DFT results

compound  symmetry  case  theory  result
BaPdAs(101̄2) surface  P6₃/mmc, No. 194  -  r2SCAN+rVV10  E_vac − EF 3.51 eV
CeRh6Si4  P-6m2  -  the Hubbard-I limit (on PBEsol, with multiplets scaled to measurement)  valence state of the f-block ion (Hubbard-I limit) 3; energy cost of promoting an electron from the occupied bands into the f states within Hubbard-I 4.4 eV
RbCeO₂F  P4/mmm, No. 123  -  r2SCAN+rVV10  magnetization M 0.00 μB/atom
Ba3Rh7B6  F222  -  DFT (r2SCAN)  mean atomic volume 15.3 Å³ per atom
Ta₂N₃Cl  C2/m, No. 12  -  DFT (r2SCAN)  magnetization M 0.00 μB/atom
Th2Au  I4/mcm  (101) surface  DFT (PBE)  specific surface energy 1.14 J m⁻²
AlSi₃₈BC₃₈N₂  Pm, No. 6  scandium incorporated on the silicon sublattice  DFT (r2SCAN)  acceptor-related photoluminescence bandwidth (room temperature) 0.38 eV; Huang-Rhys factor of the defect 3.3
ZrGa₂Al(112) surface  I4̄m2, No. 119  -  DFT (r2SCAN)  specific surface energy 1.44 J m⁻²
ZrPtGa  Pnma  -  DFT (r2SCAN)  crystallographic density Dx 11.20 g/cm3; decomposition energy ΔEd (compound minus competing phases) 42 meV atom⁻¹; E_coh 5.78 eV per atom; electronic density of states at the Fermi level N(EF) 0.52 per eV per atom
BaSeO₃  P2₁/m, No. 11  -  r2SCAN, with faces that a learned potential relaxed and DFT didn't  formation energy of a 5 nm nanoparticle from MLIP-relaxed slabs (no DFT relaxation) -2.000 eV per atom
Si: silicon with 1 Pd and 2 H added, and 1 Si removed, in charge state −1, structure 606cb8  -  -  DFT (r2SCAN)  relative energy (starting structure = 0) -0.96 eV
LiBa2P  P63/mmc  -  BEEF-vdW  mean atomic volume 36.9 Å³ per atom